DFT results

With r²SCAN, we obtain for the (11-20) surface of La2ScAlO6 in #148 (11.1 Å thick layer) a calculated band gap of 4.3 eV. Calculations on ZrCo6Si2Ge4 in #187 with LDA yield an E_f of -0.5 eV per atom. With SevenNet-l3i5 (machine-learned potential), we obtain for the (010) surface of RuNiGe2 in #31 (11.3 Å thick layer) a surface energy σ of 1.6 J/m². With PBEsol, we obtain for V4Fe4Bi3Sb in #215 an isotropic aggregate VS of 1.808 km/s and a Debye characteristic temperature from elastic data of 239.8 K. With r²SCAN+rVV10, we obtain for a neutral Zr-on-Hf antisite in HfZrSe2Te2 in P-3m1 (24-atom cell) a DOS within ~0.4 eV of EF of 0.222 states/eV per atom. Calculations on AgLi3 in #225 with PBE yield a V/N of 17 A^3/atom. Calculations on a substitutional vanadium impurity at the Zr site in BaSrZrTiO6 in #84 (1 out of 4) with LDA (remark: doubtful: it includes the strain energy of another functional's geometry) yield a substitutional energy of 3.1 eV. With r²SCAN, we obtain for the (11-20) surface of Cd2PI in R3m (8.7 Å film) an IP of 5.5 eV. With rSCAN, we obtain for ScInN2 in Pmmn (remark: doubtful: it includes the strain energy of another functional's geometry) an E_f of -1.0 eV per atom. With PBEsol, we obtain for the (100) surface of ThCoSi3 in #107 (12.4 Å thick layer) a surface energy σ of 1.6 J/m². Calculations on SrPbHf2Si6O18 in #149 with PBEsol yield an average electron effective mass of 1.40 m0. With HSE06, we obtain for the (11-20) surface of In2NP in P3m1 (7.8 Å film) a CBM depth below vacuum of 4.4 eV. Calculations on BaSrLiReO6 in F-43m with SevenNet-l3i5 (machine-learned potential) yield a Debye characteristic temperature from elastic data of 361.4 K. Calculations on the (11-20) surface of GaAlO3 in #161 (4.9 Å thick layer) with PBEsol yield a calculated band gap of 2.0 eV. Experimentally, GaAlO3 (alloy, R-3c) has a band gap of 6.45 eV (film, XPS energy-loss onset). Calculations on a neutral native As interstitial in ordered AlP0.5As0.5 in #160 (relative to the pure elements, supercell of 28 atoms) with optB86b-vdW (remark: doubtful: it includes the strain energy of another functional's geometry) yield an energy of formation of 3.5 eV. With SevenNet-l3i5 (machine-learned potential), we obtain for Zr3WTiC5 in #160 an incompressibility of 257 GPa. With r²SCAN, we obtain for a neutral Al vacancy (site 2 of 2) in In2GaAl3As6 in C2/m (36-atom cell) a mean outward relaxation of the nearest neighbours around the defect of -0.097 angstrom and a maximum displacement of a host atom from its unrelaxed position of 0.776 angstrom. Calculations on defect stannite ZnIn2Se4 with PET-MAD-S 1.6+D3(BJ) (machine-learned potential) yield an E_f of -0.7 eV per atom. Calculations on a neutral Hg-on-Se antisite defect (site 2 of 4) in Hg4SnGeSe8 in #5 (supercell size: 28 atoms) with HSE06@PBE (remark: doubtful: the step to a band edge, which was taken from another method's bands, may not hold here) yield a calculated width of the largest electronic gap close to EF of 0.497 eV and a calculated electronic gap between occupied and empty levels of 0.082 eV. Calculations on MoFe2B4 in #71 with PBEsol yield a V/N of 8 A^3/atom. As measured, it has a volume of 8.47 Å³/atom (diffraction). With r²SCAN+D3(BJ), we obtain for zinc blende SnC a calculated width of the largest electronic gap close to EF of 1.157 eV and a calculated electronic gap between occupied and empty levels of 1.157 eV. Calculations on the (11-20) surface of LaLuO3 in #156 (7.5 Å thick layer) with PBE yield a calculated band gap of 2.8 eV. Experimentally, LaLuO3 (Pnma) has an optical gap of 5.6 eV (at an unstated temperature, on a single crystal). With optB88-vdW, we obtain for the (100) surface of CoPd in #59 (7.9 Å thick layer) (remark: doubtful: it includes the strain energy of another functional's geometry) a surface energy σ of 2.1 J/m². With PBE, we obtain for S substituting for P in In4As3P in P-42m (under +1.6% of biaxial strain in the (001) plane, 1 in 4) an a-axis length of 6.231 angstrom, a c-axis length of 6.072 angstrom, a mean dopant–neighbour distance over the 4 closest atoms of 2.721 angstrom and a relative change in volume per atom of 0.809 %. Calculations on a sheet of NbSSe in P-3m1 (3 layers) with PBE+D3(BJ) yield a DOS within ~0.2 eV of EF of 0.884 states/eV per atom. Calculations on a nanosheet of ordered W0.5Mo0.5S2 in #12 (1 monolayer) with HSE06 yield a calculated band gap of 2.4 eV. Measurements on W0.5Mo0.5S2 (alloy, P63/mmc) find an optical gap of 1.87 eV (1 layer, reflectance contrast at room temperature). With MACE-MPA-0 (machine-learned potential), we obtain for CdCuS2 in #156 a V/N of 22 A^3/atom. Calculations on Na2CoRuO4 in #12 with r²SCAN (remark: doubtful: it includes the strain energy of another functional's geometry) yield an E_f of -1.4 eV per atom. With PBE, we obtain for the (100) surface of ordered W0.5Mo0.5 in #65 (7.9 Å thick layer) an E_vac − EF of 4.0 eV. With PBEsol, we obtain for the (001) surface of Ti2VN3 in I4/mmm (12.5 Å film) a DOS within ~0.2 eV of EF of 0.525 states/eV per atom. With PBEsol, we obtain for RuNbO4 in #65 an a-axis length of 6.494 angstrom, a cell length b of 6.596 angstrom, a c-axis length of 3.093 angstrom, a density of 6.465 g/cm3, a ⟨dNN⟩ of 1.997 angstrom and a separation of the closest pair of atoms of 1.991 angstrom. Calculations on HfTiC in #65 with PET-OMat-S (machine-learned potential) yield a Hill-averaged shear modulus GH of 113.6 GPa, a VRH-averaged elastic modulus E of 279.2 GPa, a Poisson's ratio (Voigt–Reuss–Hill average) of 0.229, a longitudinal sound velocity vl (polycrystalline) of 6.025 km/s, an isotropic aggregate VS of 3.573 km/s and a Debye characteristic temperature from elastic data of 479.6 K.